DFT results

formula & symmetry & system & experiment & functional & result \\
\hline
Al4AsSb3 & P3m1 & - & - & DFT (PBEsol) & E_form -0.16 eV atom⁻¹ \\
VHf3C4 & I4/mmm & - & - & WC & DOS near E_F (about ±0.2 eV) 0.363 states/eV per atom \\
InGaZnO4 & R3m & at 10 GPa & InGaZnO4 (R-3m) at ambient pressure: band gap 3.27 eV (powder, optical gap) & DD-r2SCANH & calculated minimum direct energy gap 4.352 eV \\
ZrRuTe & F-43m & - & - & N12 & cell volume per atom 20.0 Å³/atom \\
InHgBa2 & Fm-3m & - & - & SCAN+rVV10 & cell volume per atom 36.2 Å³/atom \\
beta′-molybdenum trioxide & P21/c & (001) biaxial strain, ε_∥ = +2%, ε_⊥ = 0 & - & DFT (r2SCAN) & strain energy 4.608 meV/atom; average in-plane stress (tensile positive) 2.024 GPa \\
Ba4SSe3 & R-3m & - & - & hybrid DFT (HSE06) & electron effective mass 0.41 m_0 \\
NiPt4 & C2/m & - & - & optB86b-vdW & net spin moment 0.27 μ_B/atom \\
HfCo2Ag & P4/mmm & - & - & BEEF-vdW & bulk modulus B_0 156 GPa \\
Cs2TeSOF4 & Cm & - & - & r2SCAN+D4 & ⟨ε_∞⟩ 2.572; polarization-averaged long-wavelength refractive index 1.604 \\
ScSbS2F2 & Pmn21 & - & - & rVV10 & G_H 13.13 GPa; Young's modulus E in the Hill approximation 34.02 GPa; Hill-averaged Poisson ratio 0.295; polycrystalline longitudinal sound velocity 3.532 km s⁻¹; S-wave velocity of the polycrystalline material 1.903 km s⁻¹ \\
HfTi2IrAu2Al3 & Amm2 & - & - & DFT (PBEsol) & DOS near E_F (about ±0.2 eV) 0.643 states/eV per atom; G_H 63.55 GPa; Young's modulus E in the Hill approximation 167.7 GPa; Hill-averaged Poisson ratio 0.320; polycrystalline longitudinal sound velocity 4.795 km s⁻¹; S-wave velocity of the polycrystalline material 2.470 km s⁻¹ \\